Bi$_{2}$In$_{2}$S [R-3m, rhombohedral] by AM05 => density of states within about 0.2 eV of the Fermi level 0.449 states/eV per atom
GaAl$_{2}$As$_{3}$ [P3m1, trigonal], +2.4% biaxial strain in (11-20), no Poisson relaxation by GFN1-xTB (tight binding) => energy relative to the unstrained cell 11.14 meV/atom, mean in-plane stress, positive in tension 3.087 GPa
VSb4 [C2/c] by DFT-LDA => net magnetic moment 0.00 μB per atom
chalcopyrite zinc silicon diarsenide by GLLB-SC => computed smallest direct gap 1.976 eV [observed: smallest direct gap = 2.13 eV (300 K, A transition, electroreflectance)]
Co$_{2}$Al$_{2}$Si [C2/m, monoclinic] by N12 => density of states within about 0.4 eV of the Fermi level 0.583 states/eV per atom
Sr2CdAsSb [Cmc21] by TASK => mean electron effective mass 0.20 electron masses
Y$_{2}$Ag$_{2}$Se$_{3}$S [Cm, monoclinic], under 2 GPa by r2SCAN meta-GGA => longest distance from Y to its first shell of neighbours 2.874 Å, change in volume -4.003 %
tungsten mononitride (WN) [P6$_{3}$mc, hexagonal] by r2SCAN meta-GGA => density of states within about 0.2 eV of the Fermi level 0.668 states/eV per atom, mean Fermi velocity 4.058 10⁵ m/s, Drude plasma energy (mean over directions) 5.462 eV, Drude plasma energy (in the basal plane) 4.785 eV, Drude plasma energy (along c) 6.610 eV, resistivity times mean free path, ρλ (mean over directions) 7.844 10⁻¹⁶ Ω m²
BaZrV$_{2}$O$_{8}$ [P-3m1, trigonal] by r2SCAN meta-GGA => lowest optical phonon at the zone centre (negative if imaginary) 20.19 cm⁻¹
Ge$_{3}$C [P3m1, trigonal], (10-10) plane strained biaxially by -1.6% by GFN1-xTB (tight binding) => density of states within about 0.2 eV of the Fermi level 0.144 states/eV per atom, energy relative to the unstrained cell 3.999 meV/atom, mean in-plane stress, positive in tension -1.937 GPa
elemental selenium (Se) [Cmcm, orthorhombic] by B1WC => computed smallest direct gap 1.654 eV [observed: Se (P3221): smallest direct gap = 1.95 eV (at an unstated temperature)]
SbNbO4 [Cmc21] by DFT (PBEsol) => volume 13.8 Å³ per atom [observed: SbNbO4 (Pna21): volume = 13.47 Å³/atom (diffraction)]
VAu$_{7}$ [Fm-3m, cubic], with the lattice vectors of VRh$_{7}$ by PET-OMat-S (machine-learned potential) (remark: without LO-TO splitting) => highest zone-center phonon frequency 275 cm⁻¹
CsRbS [P4$_{2}$/mmc, tetragonal] by DFT (PBEsol) => mean electron effective mass 0.34 electron masses
BaCo$_{2}$C$_{2}$ [I4/mmm, tetragonal] by PBEsol+DMFT => largest lasting moment of a d shell in the paramagnet 0.030 μB, largest instantaneous moment of a d shell 1.437 μB, mass enhancement of the quasiparticles 1.154
orthorhombic copper metagermanate, +1% biaxial strain in (001), no Poisson relaxation by HSE06+D3(BJ) (remark: not the ground state) => lowest optical phonon at the zone centre (negative if imaginary) 47.81 cm⁻¹
LiCuTe [F-43m, cubic] by r2SCAN meta-GGA => mean electron effective mass 0.17 electron masses
Pt$_{2}$Pd$_{2}$Cd [Immm, orthorhombic] by DFT (PBEsol) (remark: doubtful: it relaxed to a cell whose proportions differ from the given one's by over 8%) => volume 15.4 Å³ per atom
PdAuIn2 [P4/mmm] by r2SCAN meta-GGA => formation energy -0.33 eV per atom
ordered In$_{0.4}$Ga$_{0.6}$N [I-4m2, tetragonal] by r2SCAN meta-GGA => hole mass (harmonic mean over directions) 0.240 m_e
RbSrCO$_{3}$F [P-6m2, hexagonal] by SevenNet-0+D3(BJ) (machine-learned potential) => volume 16.8 Å³ per atom [observed: volume = 16.65 Å³/atom (293 K, diffraction)]
Ta$_{6}$GeSi$_{2}$ [P-62m, hexagonal] by HSEsol => computed band gap 0.00 eV
Ba$_{2}$ZnO$_{3}$ [Pnma, orthorhombic] by r2SCAN50 => computed band gap 7.32 eV
MnCoP$_{4}$ [P2/m, monoclinic], with the lattice vectors of MnRuP$_{4}$ by TM => density of states within about 0.2 eV of the Fermi level 0.243 states/eV per atom, spin polarisation near the Fermi level -51.95 %, largest spin moment on one atom 0.687 μB